Computed values

Within PBE, HfSc6MgO12 (No. 5) (-1.5% biaxial strain in the (001) plane) (remark: doubtful) is found to have a hole mass (harmonic mean over directions) of 2.829 m_e.
Ag2SiTeO6 (No. 146) was studied in MACE-MPA-0 (machine-learned potential) (remark: without LO-TO splitting), where its top optical phonon equals 672 cm⁻¹.
Within mBJ, ordered Mg0.25Cd0.25Zn0.5S (No. 156) (+1% biaxial strain in the (0001) plane) is found to have a calculated smallest direct gap of 3.385 eV.
Within LAK, a freestanding sheet of GeS is found to have a calculated band gap of 1.73 eV.
Ni4PtCoFe2 (No. 47) was studied in PBEsol, where its volume equals 11.3 Å³ per atom.
Within PET-OMat-S (machine-learned potential), Zn3CuNi2 (No. 123) (+1% biaxial strain in the (110) plane) is found to have an energy relative to the unstrained cell of 1.408 meV/atom and a mean in-plane stress, positive in tension of 1.777 GPa.
ordered W0.75Mo0.25O3 (No. 8) was studied in HSE06@PBE, where its calculated band gap equals 2.79 eV.
FeNi3 (No. 166) (+2% biaxial strain in the (0001) plane) was studied in LAK, where its density of states within about 0.2 eV of the Fermi level equals 0.876 states/eV per atom, its mean Fermi velocity equals 3.744 10⁵ m/s, its spin polarisation near the Fermi level equals -71.01 % and its largest spin moment on one atom equals 2.928 μB. Measurements on unstrained FeNi3 (phase not stated) find an ordered moment of 2.91 μB (for Fe).
SnGeSiN4 (No. 8) was studied in WC, where its mean electron mass equals 0.28 electron masses.
Within r2SCAN, TiWNb2O8 (No. 6) (+1.6% biaxial strain in the (001) plane) is found to have a density of states within about 0.4 eV of the Fermi level of 0.486 states/eV per atom and a mean in-plane stress, positive in tension of 4.344 GPa.
Within LDA (VWN), TaNbS3Se (P3m1) (-0.8% biaxial strain in the (0001) plane) is found to have a density of states within about 0.2 eV of the Fermi level of 0.830 states/eV per atom.
TiO2 (P6222) was studied in PBEsol, where its volume equals 19.6 Å³ per atom. As measured, TiO2 (P42/mnm) has a volume of 10.39 Å³/atom (300 K, diffraction).
ordered NiGe0.25Si0.75 (No. 6) (-2% biaxial strain in the (001) plane) was studied in PBEsol, where its lattice constant a equals 5.077 Å, its lattice constant b equals 3.291 Å, its lattice constant c equals 5.714 Å, its density equals 6.811 g/cm³, its mean distance to the nearest neighbour equals 2.266 Å and its shortest distance from Ge to its first shell of neighbours equals 2.309 Å.
MnCo2Au (Pmm2) was studied in PBE, where its net moment equals 1.74 μB per atom.
MgCdZnO3 (Cm) was studied in LDA, where its calculated smallest direct gap equals 0.736 eV.
Within PBEsol, Al5C3N (P63/mmc) is found to have a lattice constant a of 3.332 Å, a lattice constant c of 20.83 Å, a density of 3.068 g/cm³, a mean distance to the nearest neighbour of 1.955 Å, a shortest distance from N to its first shell of neighbours of 1.924 Å and a longest distance from N to its first shell of neighbours of 2.003 Å. Experimentally, Al5C3N (P63mc) has a density of 3.039 g/cm³ (X-ray density, X-ray diffraction).
ordered Mg0.5Zn0.5O (No. 227) was studied in SevenNet-l3i5 (machine-learned potential), where its energy of formation equals -2.00 eV per atom.
TaLuO4 (No. 13) (+1.5% uniaxial strain along [100], other dimensions held) was studied in PBE (remark: doubtful), where its hole mass (harmonic mean over directions) equals 2.696 m_e.
ordered AlP0.5As0.5 (No. 160) (at 2 GPa) was studied in PBE, where its lattice constant a equals 3.938 Å, its lattice constant c equals 19.30 Å, its density equals 3.072 g/cm³, its mean distance to the nearest neighbour equals 2.390 Å, its shortest distance from P to its first shell of neighbours equals 2.367 Å and its longest distance from P to its first shell of neighbours equals 2.393 Å.
Within PBEsol, monoclinic ZrO2 (+2.4% uniaxial strain along [100]) is found to have an energy relative to the unstrained cell of 4.170 meV/atom and a uniaxial stress, positive in tension of 5.184 GPa.
Within HSE06@PBE, wurtzite CdSe (P63mc) (+0.8% biaxial strain in the (0001) plane) is found to have a calculated band gap of 1.44 eV. As measured, unstrained CdSe (P63mc) has a band gap of 1.7 eV (300 K).
Within LDA, Al2CuIr (No. 123) (-1% biaxial strain in the (100) plane) is found to have a density of states within about 0.2 eV of the Fermi level of 0.290 states/eV per atom.
IrCrBi2O6 (No. 99) was studied in PBE, where its net moment equals 0.29 μB per atom.
Within r2SCAN, ordered Ga0.5Al0.5P0.5Sb0.5 (No. 156) is found to have a volume of 24.5 Å³ per atom.